formula, symmetry, case, measured, theory, remark, result
khatyrkite (Al2Cu), -, "magnesium at the copper position, 25% Mg doping", -, HSEsol, -, electronic density of states near the Fermi level (within about 0.4 eV) 0.266 states/eV per atom
Fe3Ni4, Immm, "(001) slab, 8.7 Å thin film", -, PET-OMat-S (machine-learned potential), -, surface energy σ 2.4 J/m^2
PbMnBr4, P2/m, "sheet, 1 ML", -, HISS, -, maximum site-projected spin moment 4.716 μB
RhCo, P3m1, -, -, PBEsol+SOC, -, electronic density of states near the Fermi level (within about 0.4 eV) 1.304 states/eV per atom; maximum site-projected spin moment 1.873 μB; maximum absolute site-resolved orbital moment m_orb 0.100 μB
Hf3Ti2Se8Te2, Cm, "sheet, 1 ML", -, r2SCAN+D3(BJ), -, energy of cleavage 0.3 J/m^2
Ta12MoW5, P-1, far configuration, -, PET-OMat-S (machine-learned potential), -, defect–defect interaction energy (negative if attractive) 0.000 eV
LaPO4, P21/c, "neutral La vacancy, 24-atom cell, from the pure elements", -, r2SCAN, -, ΔEf 16.2 eV
Ba2Sr8Mg, C2/m, "(110) surface, 18.2 Å film", -, N12, -, electronic density of states near the Fermi level (within about 0.2 eV) 1.425 states/eV per atom
WNi3, Pm-3n, -, -, r2SCAN, -, electronic density of states near the Fermi level (within about 0.4 eV) 0.402 states/eV per atom
tetragonal SrZrO3, -, -, SrZrO3 (Pnma): volume 13.79 Å³/atom (diffraction), MACE-MPA-0 (machine-learned potential), -, atomic volume 14 Å^3/atom
SrLa4Ag5, P4/mmm, "(110) slab, 8.0 Å thin film", -, PBEsol, "doubtful: the cells may differ in a second way, such as a distortion that only some of them made, so their differences needn't come from the stated change", surface energy σ 0.8 J/m^2
YSc5S6, C2/m, "(010) surface, 16.5 Å film", -, BEEF-vdW, -, electronic density of states near the Fermi level (within about 0.2 eV) 0.519 states/eV per atom
Li2SrSnSe4, I-42m, "(100) slab, 10.5 Å thin film", -, r2SCAN, -, theoretical minimum direct band gap 2.366 eV
NbMo2Se6, -, sheet, -, HISS, -, theoretical electronic gap between occupied and empty levels 0.808 eV; maximum site-projected spin moment 0.624 μB
SnBi2As2S7, Cm, -, -, HSE06, doubtful: it includes the strain energy of another functional's geometry, mixing energy relative to SnBi4S7 and SnAs4S7 in the Cm structure 5.564 meV/atom
Pt5PdSe12, C2/m, "arsenic at the selenium position (site 4 of 4), sublattice concentration 1/24", -, r2SCAN+D3(BJ), -, a-axis length 6.435 angstrom; lattice constant b 11.15 angstrom; length of lattice vector c 10.93 angstrom; ⟨d⟩ from the doped site to its 3 NNs 2.473 angstrom; per-atom volume change ΔV/V0 -1.579 %